r2SCAN+rVV10 predicts that monoclinic SbSe$_{3}$Ta$_{5}$ (Cm) has an incompressibility of 138 GPa.

r2SCAN gives hexagonal AlFe$_{3}$Si$_{2}$ (P6/mmm) a largest site-resolved magnetic moment of 1.96 μB, a saturation magnetic polarisation J$_{s}$ of 0.00 T, a magnitude of the spin polarisation of the Fermi-level density of states of 0.00 % and a magnetic energy difference ΔE = E$_{other}$ − E$_{FM}$ (lowest-energy other order) of -37.6 meV per magnetic atom.

r2SCAN+U gives orthorhombic BiFeO$_{4}$ (Pmc2$_{1}$) a computed direct gap E$_{g}$^dir of 0.86 eV.

r2SCAN gives orthorhombic O$_{6}$Ru$_{2}$Ta (Cmmm) a density of 8.03 g/cm³, a formation energy ΔE$_{cp}$ relative to the most competing phases of 59 meV atom⁻¹, an E$_{coh}$ of 6.02 eV atom⁻¹ and a DOS at the Fermi level of 0.32 per eV per atom.

HSE06 predicts that hexagonal OSnSr$_{3}$ (P6$_{3}$/mmc) has a computed direct gap E$_{g}$^dir of 0.66 eV and a computed fundamental gap including spin–orbit effects of 0.54 eV.

PBEsol gives cubic NPt$_{2}$Y$_{4}$ (Fd$\bar{3}$m) a magnetic moment of 0.00 μ_B/atom.

r2SCAN gives monoclinic Al$_{3}$B$_{2}$LiO$_{10}$Si (P2$_{1}$) a mean atomic volume of 7.9 Å³ per atom.

HSE06 gives hexagonal As$_{6}$Ca$_{6}$Ni$_{2}$Zn$_{3}$ (P$\bar{6}$2m) a computed band gap of 0.00 eV.

r2SCAN+rVV10 predicts that orthorhombic AgAu$_{32}$Sr$_{18}$ (Pmm2) has a mean atomic volume of 25.6 Å³ per atom.

r2SCAN+rVV10 predicts that cubic F$_{2}$Hg has a mean atomic volume of 14.0 Å³ per atom. Measurements on it find a volume of 14.17 Å³/atom (diffraction).

r2SCAN predicts that NbFeSb (Pnma) has an incompressibility of 130 GPa.

r2SCAN gives tetragonal C$_{4}$Hf$_{2}$NbTa (100) (I$\bar{4}$m2) a surface energy γ of 1.69 J/m^2.

r2SCAN predicts that monoclinic GaSiY$_{2}$ (P2$_{1}$/m) has a mean atomic volume of 22.8 Å³ per atom.

r2SCAN predicts that AgMg15O16 (I4/mmm) has an overpotential for the oxygen evolution reaction (OER) of 0.98 V, a Gibbs free energy change for converting adsorbed OH to adsorbed O of 2.00 eV, an OH* binding free energy ΔG_OH of 2.21 eV and a distance of the descriptor ΔG(*O) − ΔG(*OH) from 1.6 eV of 0.40 eV.

r2SCAN gives hexagonal C$_{12}$Hf$_{18}$Te$_{5}$ (P$\bar{6}$2m) (remark: the magnetic order is undecided) a magnetic moment of 0.03 μ_B/atom.

HSE06 with spin-orbit coupling gives orthorhombic As$_{2}$BeGeSi$_{2}$ (Cmc2$_{1}$) a computed band gap of 1.16 eV.